First-principles data

Crystal	Symmetry	Case	Functional	Remark	Formation energy [eV/atom]	measured
Hf$_2$Ta$_3$	C2/m, #12	-	PBE	doubtful: it includes the strain energy of another functional's geometry	0.15	-
In$_2$SeS	R3m, #160	2D form, 1 layer	PBE+D3(BJ)	-	-0.46	-
HfTi$_2$NbN$_4$	C2/m, #12	-	PBEsol	-	-1.72	-
Pb2HfZrO6	Imm2	-	MACE-MPA-0 (machine-learned potential)	-	-2.66	-
GeBiInTe$_4$	R3m, #160	2D form, 1 layer	r²SCAN	doubtful: it includes the strain energy of another functional's geometry	-0.21	-
SiC$_2$	P-3m1, #164	-	PBE	doubtful: it includes the strain energy of another functional's geometry	0.38	-
HfSnS$_2$Se$_2$	P2/m, #10	-	LDA	doubtful: it includes the strain energy of another functional's geometry	-0.91	-
alpha-Ge$_3$N$_4$	-	-	PET-OMat-S (machine-learned potential)	-	-0.11	Ge3N4 (phase not stated): formation enthalpy -15.1 kcal/mol, or -0.0935 eV/atom (298 K)
Ni$_2$GaSb	Pmn2$_1$, #31	-	PBE	doubtful: it includes the strain energy of another functional's geometry	-0.24	-
Cs2KScH6	Fm-3m	-	AM05	doubtful: it includes the strain energy of another functional's geometry	-0.25	-
In$_6$Te$_5$S	Cm, #8	-	r²SCAN	doubtful: it includes the strain energy of another functional's geometry	-0.43	-
Si$_2$GeC	Cm, #8	-	PBEsol	-	0.28	-
NaLiAsPN$_4$	I-4, #82	-	PET-MAD-S 1.6 (machine-learned potential)	-	-0.53	-
TaNbGa$_6$	C2/m, #12	-	PBE	-	-0.25	-
Al3Ni2	R-3m	-	PBE	doubtful: it includes the strain energy of another functional's geometry	-0.34	Al3Ni2 (P-3m1): formation enthalpy -67.5 kcal/mol (298 K)
BiSbTeSe2	-	sheet	WC	doubtful: it includes the strain energy of another functional's geometry	-0.21	-
Na$_4$MgTe$_2$Br$_2$	I4/mmm, #139	-	LDA	-	-1.18	-
Cd$_2$I$_3$Cl	R-3m, #166	2D form, 1 layer	PBE+D3(BJ)	-	-0.88	-
Y$_2$In$_2$Al$_3$GaO$_{12}$	R3, #146	-	PBEsol	-	-2.64	-
Ni$_3$Sn$_4$	C2/m, #12	-	LDA	doubtful: it includes the strain energy of another functional's geometry	-0.12	formation enthalpy -168 kJ/mol
Fe$_6$Co$_4$NiPt	C2/m, #12	-	PBEsol	-	0.01	-
ScInGa$_2$O$_6$	R3, #146	-	MACE-MPA-0+D3(BJ) (machine-learned potential)	-	-2.40	-
W$_2$Re$_2$S$_7$Se	Pm, #6	-	PBE+D3(BJ)	-	-0.63	-
Hf$_4$ZrNbC$_2$N$_4$	Amm2, #38	-	PET-OMAD-S (machine-learned potential)	-	-1.56	-